Calculations on strontium metatantalate (SrTa2O6) (space group P-31m, no. 162) with MS0 (remark: doubtful) yield a hole effective mass (harmonic mean over directions) of 5.073 m₀. With mBEEF, we obtain for Cs2Al2Se3S (space group Pm, no. 6) (remark: doubtful) a hole effective mass (harmonic mean over directions) of 2.617 m₀. With r2SCAN+D3(BJ), we obtain for CS14 (space group R-3m) a hole effective mass (harmonic mean over directions) of 2.556 m₀. Calculations on alpha-NiMoO4 (space group C2/m) (+2.4% biaxial strain in the (001) plane, other dimensions held) with DFT-HSE06 yield a hole effective mass (harmonic mean over directions) of 1.443 m₀, a maximum spin magnetic moment on a single atom of 1.762 μB, a strain energy E_s of 11.44 meV per atom and a ⟨σ_∥⟩ (tension positive) of 5.801 GPa. When unstrained NiMoO4 (C2/m) is measured, the ordered moment is 1.62 μB (for Ni, 1.5 K, neutron powder diffraction). Calculations on ZnY2GeN4 (space group I-42m, no. 121) with DFT (LDA) yield a hole effective mass (harmonic mean over directions) of 1.408 m₀, a Voigt–Reuss–Hill shear modulus of 27.51 GPa, a Hill-averaged Young's modulus of 77.31 GPa, an elastic stiffness c11 of 164.3 GPa and an elastic stiffness c12 of 122.4 GPa. Calculations on Sc3GaSe3S3 (space group R3, no. 146) with DFT-PBEsol yield a hole effective mass (harmonic mean over directions) of 0.445 m₀. Calculations on AgCd2AlSe4 (space group I-42m, no. 121) with MS2 (remark: doubtful) yield a hole effective mass (harmonic mean over directions) of 0.452 m₀. With DFT-r2SCAN, we obtain for CdMg7S6Se2 (space group P3m1, no. 156) (under biaxial strain of +3% in the (0001) plane) a hole effective mass (harmonic mean over directions) of 0.775 m₀, a strain energy E_s of 13.19 meV per atom and a ⟨σ_∥⟩ (tension positive) of 2.932 GPa. With r2SCAN+D3(BJ), we obtain for Ga7AlS8 (space group P3m1, no. 156) a hole effective mass (harmonic mean over directions) of 0.617 m₀. With MS-B86bl, we obtain for zinc hexafluorotitanate (ZnTiF6) (space group R-3, no. 148) (remark: doubtful) a hole effective mass (harmonic mean over directions) of 2.022 m₀. Calculations on Ta3N5 (space group Cmcm) (+1.5% uniaxial strain along [100]) with DFT-r2SCAN yield a hole effective mass (harmonic mean over directions) of 0.570 m₀, a strain energy E_s of 2.435 meV per atom and a σ (uniaxial, tension positive) of 4.224 GPa. Calculations on LuInSe2 (space group R-3m, no. 166) with DFT-PBEsol yield a hole effective mass (harmonic mean over directions) of 0.177 m₀, a Voigt–Reuss–Hill shear modulus of 26.56 GPa, a Hill-averaged Young's modulus of 66.41 GPa, an elastic stiffness c11 of 78.38 GPa and an elastic stiffness c12 of 20.09 GPa. With DFT (LDA), we obtain for RbK2Cu3P2 (space group R-3m) (remark: doubtful) a hole effective mass (harmonic mean over directions) of 0.853 m₀. With DFT-PBEsol, we obtain for lanthanum zirconate (La2Zr2O7) (space group P21, no. 4) (remark: doubtful) a hole effective mass (harmonic mean over directions) of 4.086 m₀. With SCAN+rVV10, we obtain for Mg2Cd2ZnS5 (space group R3m, no. 160) (remark: doubtful) a hole effective mass (harmonic mean over directions) of 0.838 m₀. Calculations on C20H28O4 (space group P-1, no. 2) with rVV10 (remark: doubtful: the cell isn't fully relaxed) yield a hole effective mass (harmonic mean over directions) of 5.365 m₀.